DFT results

According to B3LYP, tetragonal K₃NaSn₃Se₈ [P4/nbm, No. 125] has an atomic volume of 34.2 Å³/atom.
At the BEEF-vdW level, trigonal Mg₃Bi₂ shows an atomic volume of 29.4 Å³/atom.
Experiment gives SrO2 (I4/mmm) a volume of 13.76 Å³/atom (diffraction). According to r2SCAN+D4, SrO2 [I4/mmm] has an atomic volume of 13.8 Å³/atom.
Measurements on Tl3CuNb2Se12 (P21/c) find a volume of 26.09 Å³/atom (175 K, diffraction). At the PBE+D3 level, monoclinic Tl₃CuNb₂Se₁₂ [P2₁/c, No. 14] (remark: D3 may have made this false) shows an atomic volume of 26.4 Å³/atom.
In experiments on EuGa2Se4 (Fddd), the volume is 26.18 Å³/atom (diffraction). According to r2SCAN0, EuGa2Se4 [Fddd] has an atomic volume of 26.6 Å³/atom.
According to r2SCAN+D4, alpha-YAl₃ has an atomic volume of 19.4 Å³/atom.
In experiments on MnS (Fm-3m), the volume is 17.82 Å³/atom (diffraction). At the optB86b-vdW level, alpha-MnS [Fm-3m] shows an atomic volume of 16.3 Å³/atom.
In experiments on Mn2P2O7 (C2/m), the volume is 11.45 Å³/atom (diffraction). According to r2SCAN+U, thortveitite-type Mn₂P₂O₇ has an atomic volume of 11.5 Å³/atom.
According to LAK, monoclinic BeAl₆O₁₀ [P2₁/c, No. 14] has an atomic volume of 8.7 Å³/atom.
In the lab, TlTiO(PO4) (Pna21) shows a volume of 13.72 Å³/atom (293 K, diffraction). At the DFT-PBEsol level, orthorhombic TlTiO(PO₄) [Pna2₁, No. 33] shows an atomic volume of 13.8 Å³/atom.
Experimentally, FeSi2 (Cmce) has a volume of 12.54 Å³/atom (diffraction). According to OFR2, beta-FeSi₂ has an atomic volume of 12.2 Å³/atom.
As measured, ZrAl3 (I4/mmm) has a volume of 17.26 Å³/atom (diffraction). According to HSE06+D3, tetragonal ZrAl₃ has an atomic volume of 16.4 Å³/atom.
In experiments on BaEr2ZnO5 (Pnma), the volume is 13.72 Å³/atom (diffraction). According to r2SCANh, orthorhombic BaEr₂ZnO₅ [Pnma, No. 62] has an atomic volume of 13.4 Å³/atom.
When Tl2Cd2(SO4)3 (P213) is measured, the volume is 14.69 Å³/atom (diffraction). According to DFT (LDA), cubic Tl₂Cd₂(SO₄)₃ [P2₁3, No. 198] has an atomic volume of 14.0 Å³/atom.
As measured, Cs5P5Se12 (P-4) has a volume of 33.46 Å³/atom (292 K, diffraction). At the vdW-DF3-opt2 level, tetragonal Cs₅P₅Se₁₂ [P4̄, No. 81] shows an atomic volume of 32.3 Å³/atom.
According to r2SCAN0, YCu [Pm-3m] has an atomic volume of 21.1 Å³/atom.
Experiment gives K2CrO4 (Pnma) a volume of 16.84 Å³/atom (diffraction). According to PBE+U, orthorhombic K₂CrO₄ [Pnma, No. 62] has an atomic volume of 17.8 Å³/atom.
In the lab, MgF2 (P42/mnm) shows a volume of 10.73 Å³/atom (diffraction). At the RPBE level, rutile MgF₂ [P4₂/mnm, No. 136] shows an atomic volume of 11.9 Å³/atom.
In experiments on P4O10 (R3c), the volume is 14.48 Å³/atom (diffraction). According to B3LYP, hexagonal P₄O₁₀ has an atomic volume of 18.9 Å³/atom.
In the lab, BiCdO2Cl (P21/m) shows a volume of 18.65 Å³/atom (293 K, diffraction). According to r2SCAN+D3, monoclinic BiCdO₂Cl [P2₁/m, No. 11] has an atomic volume of 18.6 Å³/atom.
Experiment gives TaCl4 (C2/m) a volume of 24.57 Å³/atom (diffraction). At the r2SCANh level, monoclinic TaCl₄ [C2/m, No. 12] shows an atomic volume of 26.2 Å³/atom.
In experiments on BiSI (Pnma), the volume is 29.62 Å³/atom (diffraction). According to PBE0, demicheleite-(I) (BiSI) (remark: it relaxed far from the starting structure) has an atomic volume of 33.5 Å³/atom.
In the lab, Cu2Sb (P4/nmm) shows a volume of 16.28 Å³/atom (diffraction). According to BLYP, cuprostibite (Cu₂Sb) has an atomic volume of 18.0 Å³/atom.
At the HSEsol level, layered LiVO₂ [R3̄m, No. 166] shows an atomic volume of 8.7 Å³/atom.
In experiments on ZrMo2 (Fd-3m), the volume is 17.92 Å³/atom (diffraction). According to r2SCAN+rVV10, C15 ZrMo₂ [Fd3̄m, No. 227] has an atomic volume of 18.1 Å³/atom.
At the r2SCAN, at 300 K with vibrations level, orthorhombic CaZn₂ [Imma, No. 74] shows an atomic volume of 21.0 Å³/atom.
In experiments on MgI2 (P-3m1), the volume is 34.18 Å³/atom (150 K, diffraction). At the PBE0 level, CdI2-type MgI₂ [P3̄m1, No. 164] shows an atomic volume of 38.8 Å³/atom.
At the HSEsol level, hexagonal BiTeCl [P6₃mc, No. 186] shows an atomic volume of 32.9 Å³/atom.
Experimentally, Th2Se5 (Pbcn) has a volume of 24.07 Å³/atom (diffraction). At the MS2 level, Th2Se5 [Pbcn] shows an atomic volume of 24.0 Å³/atom.
When Gd2O3 (Ia-3) is measured, the volume is 15.70 Å³/atom (diffraction). At the r2SCAN+D3 level, cubic Gd₂O₃ [Ia3̄, No. 206] shows an atomic volume of 15.6 Å³/atom.
In the lab, CeCu2Si2 (I4/mmm) shows a volume of 16.59 Å³/atom (198 K, diffraction). According to rev-vdW-DF2, tetragonal CeCu₂Si₂ [I4/mmm, No. 139] has an atomic volume of 16.2 Å³/atom.
Experiment gives H3PO4 (P21/c) a volume of 9.77 Å³/atom (295 K, diffraction). According to DFT-PBEsol, monoclinic H₃PO₄ [P2₁/c, No. 14] has an atomic volume of 10.5 Å³/atom.